## PdNb2S6 (No. 12)
r2SCAN+SOC results
density of states within about 0.2 eV of the Fermi level: 0.140 states/eV per atom

## SrAg5 (P6/mmm), -1.5% biaxial strain in the (11-20) plane
r2SCAN results
computed band gap: 0.0 eV

## RbMg4As3 (No. 123)
PBEsol results
computed smallest direct gap: 1.165 eV

## ordered Cd0.5Hg0.5S (No. 26)
PET-OMat-S (machine-learned potential) results
remark: without LO-TO splitting
highest zone-center phonon frequency: 275 cm-1

## Ga3Al2N3P2 (No. 160), on the lattice of Ga3Al2N3As2
r2SCAN results
mean distance to the nearest neighbour: 2.034 Å
mean distance from the P site to its 4 nearest neighbours: 2.300 Å

## VW (No. 227)
PBEsol results
volume: 14 Å³/atom

## LiSnBr3 (P21/m), +2.25% shear strain between [100] and [010]
HSE06 results
computed smallest direct gap: 3.527 eV

## Na2LiZr3Rh3Sn3 (No. 44)
SG4 results
remark: doubtful
hole mass (harmonic mean over directions): 0.699 m_e

## silicon(IV) selenide (No. 92)
OFR2 results
density of states within about 0.4 eV of the Fermi level: 0.195 states/eV per atom

## Pt3Cd (No. 221), on the lattice of Pt3Ag
r2SCAN+SOC results
density of states within about 0.2 eV of the Fermi level: 0.852 states/eV per atom

## Sn3Si6C (No. 44)
TASK results
density of states within about 0.2 eV of the Fermi level: 0.119 states/eV per atom

## Ag3Sb (No. 59), +0.75% biaxial strain in the (010) plane
PET-OMat-S (machine-learned potential) results
volume: 20 Å³/atom
measured: unstrained Ag3Sb (Pmmn): volume 19.03 Å³/atom (diffraction)

## CaF2-type platinum dialuminide, +1.2% uniaxial strain along [111]
PBEsol results
lowest optical phonon at the zone centre (negative if imaginary): 233.1 cm⁻¹

## zinc-blende Si0.5Ge0.5, +1.5% biaxial strain in the (111) plane, other dimensions held
Tersoff (force field) results
energy relative to the unstrained cell: 6.321 meV/atom
mean in-plane stress, positive in tension: 3.072 GPa

## NaSnSb (No. 160)
PET-OMat-S+D3(BJ) (machine-learned potential) results
lowest optical phonon at the zone centre (negative if imaginary): 110.4 cm⁻¹

## Mg2CdZnO4 (No. 160), +1% uniaxial strain along [0001]
MACE-MPA-0 (machine-learned potential) results
energy relative to the unstrained cell: 0.774 meV/atom
uniaxial stress, positive in tension: 2.324 GPa

## CaMgS2 (No. 123)
PBEsol results
elastic constant C13: 29.95 GPa
elastic constant C33: 144.9 GPa
elastic constant C44: 38.52 GPa
Poisson's ratio (Hill average): 0.227
longitudinal speed of sound in a polycrystal: 6.979 km/s
transverse speed of sound in a polycrystal: 4.150 km/s

## layered lithium cobalt dioxide (No. 166)
PBEsol results
lowest optical phonon at the zone centre (negative if imaginary): 239.7 cm⁻¹
mean lattice thermal conductivity at 300 K: 27.87 W/(m K)
lattice thermal conductivity across the c axis at 300 K: 37.96 W/(m K)
lattice thermal conductivity along the c axis at 300 K: 7.702 W/(m K)
mean lattice thermal conductivity at 300 K with a single isotope of each element: 28.33 W/(m K)
measured: thermal conductivity 4 W/(m K) (polycrystal, 280 K, steady-state)

## Al5N2P2Sb (R3m)
HSE06 results
formation energy: -0.5 eV/atom

## Li2CaMgBr4Cl2 (P1)
RS-DDH+SOC results
computed band gap: 7.0 eV

## Sr2GaNbO6 (No. 225)
PBEsol results
volume: 12 Å³/atom

## monogermane (No. 217)
rev-vdW-DF2 results
remark: doubtful: two programs disagree under rev-vdW-DF2
volume: 15 Å³/atom

## Mg3WAs3 (Cmcm)
OFR2 results
density of states within about 0.4 eV of the Fermi level: 0.382 states/eV per atom

## In6P4SbAs (No. 8)
r2SCAN0 results
computed smallest direct gap: 1.269 eV